Calculated properties

Within GGA-PBEsol, a HfSnZr(100) slab (No. 129) (t_film = 10.2 Å) is found to have a DOS within ~0.2 eV of E_F of 1.191 states/eV per atom.
Within HSE, potassium incorporated on the lanthanum sublattice (K_La) (next to 3 As, 2 Bi and 1 Te) in As3BiLa6Te2 (No. 2) (1 of 18 replaced) is found to have a DOS within ~0.4 eV of E_F of 0.243 states/eV per atom.
Within HSE12s, a C5NbTa4(001) slab (No. 87) (t_film = 8.9 Å) (remark: doubtful) is found to have a DOS within ~0.2 eV of E_F of 0.209 states/eV per atom.
a Ba6N2P(010) slab (No. 12) (t_film = 4.1 Å) was studied in HSE, where its work function Φ equals 1.8 eV.
Within GGA-PBEsol, a scheelite-type sodium perrhenate(001) slab (t_film = 11.5 Å) is found to have a surface energy of 0.2 J m⁻².
A neutral oxygen interstitial (O_i) in S5TeTi3 (No. 156) (36-atom simulation cell) was studied in r2SCAN+D3(BJ), where its DOS within ~0.4 eV of E_F equals 0.331 states/eV per atom.
Within SevenNet-0 (machine-learned potential), scandium incorporated on the yttrium sublattice (Sc_Y) (site 3 of 3) in Ag4MgY3 (No. 123) (1 of 12 replaced) is found to have a substitution energy of 0.3 eV.
a GaIn4N5(100) slab (No. 44) (t_film = 3.4 Å) was studied in LDA, where its theoretical energy gap equals 1.3 eV. As measured, Ga0.2In0.8N (alloy, P63mc) has a band gap of 0.98 eV (film, 10 K, photoluminescence).